Calculated properties

Cu3PdSbSe5 [P21/m] | HSE06+D3 | volume 20.6 A^3/atom
cobalt monoboride (CoB) [Cmcm] | the learned potential PET-OMATPES, at its own relaxed structure and not DFT's | mean atomic volume of the MLFF-optimized structure 7.64 A^3/atom | MLIP formation energy (MLIP-relaxed structures) -0.290 eV atom⁻¹ | energy relative to competing phases from a machine-learning potential at its own optimized geometries 18 meV atom⁻¹ [measured: CoB (Pnma): volume 7.86 Å³/atom (diffraction)]